{"compound": "PtVS4", "space_group": "P-3m1", "system": "lattice fixed to that of SnPtS4", "method": "LDA", "calculated bandgap [eV]": 0.00}
{"compound": "NiKNaF4", "space_group": "I4mm", "system": "ε_biax = +2.4% in the (001) plane", "method": "LAK", "calculated bandgap [eV]": 2.95}
{"compound": "ordered In0.5Ga0.5Sb", "space_group": "Cm", "method": "PBEsol+SOC", "calculated bandgap [eV]": 0.00, "measured": "In0.5Ga0.5Sb (alloy, F-43m): band gap 0.43 eV"}
{"compound": "NbMoS4", "space_group": "P-6m2", "system": "+1% uniaxial strain along [11-20]", "method": "LDA", "calculated bandgap [eV]": 0.00}
{"compound": "Cu2Te", "space_group": "C2/c", "method": "GGA-PBE", "calculated bandgap [eV]": 0.29, "measured": "Cu2Te (phase not stated): optical gap 1.04 eV (optical)"}
{"compound": "NaLi7O4", "space_group": "P-43m", "method": "PBE+D3(BJ)", "calculated bandgap [eV]": 4.66}
{"compound": "TaNbCo6", "space_group": "P-6m2", "system": "-0.75% uniaxial strain along [11-20]", "method": "GGA-PBEsol", "calculated bandgap [eV]": 0.00}
{"compound": "MgAl2S2Se2", "space_group": "C2", "method": "GGA-PBEsol", "calculated bandgap [eV]": 2.83}
{"compound": "ZnBaOS", "space_group": "Cmcm", "system": "ε_biax = +2.4% in the (100) plane", "method": "PBE0@PBE", "calculated bandgap [eV]": 4.31, "measured": "unstrained ZnBaOS (Cmcm): band gap 3.9 eV (powder, diffuse reflectance)"}
{"compound": "1T-SnSe2", "system": "ε_biax = -2% in the (0001) plane", "method": "PBE+D3(BJ)", "calculated bandgap [eV]": 0.43, "measured": "unstrained SnSe2 (P-3m1): band gap 1.03 eV"}
{"compound": "SnTiPb2O6", "space_group": "P4mm", "method": "HSEsol", "calculated bandgap [eV]": 2.91}
{"compound": "In2CaSe4", "space_group": "I-4", "method": "AM05+U", "calculated bandgap [eV]": 1.53}
{"compound": "ordered Si0.25Ge0.75C", "space_group": "P-43m", "method": "HSE06@PBE", "calculated bandgap [eV]": 2.52}
{"compound": "Hf5CN4", "space_group": "R-3m", "system": "ε_biax = -2.4% in the (0001) plane", "method": "GGA-PBEsol", "calculated bandgap [eV]": 0.00}
{"compound": "ZrTiS2Se2", "system": "sheet, +2% uniaxial strain along a shortest lattice vector, other dimensions held", "method": "GGA-PBEsol", "calculated bandgap [eV]": 0.00}
{"compound": "LiInTe2", "space_group": "P3m1", "system": "+2.25% biaxial strain in the (0001) plane, other dimensions held", "method": "B3LYP", "calculated bandgap [eV]": 0.85, "measured": "unstrained LiInTe2 (tetragonal, I-42d): band gap 1.5 eV (direct)"}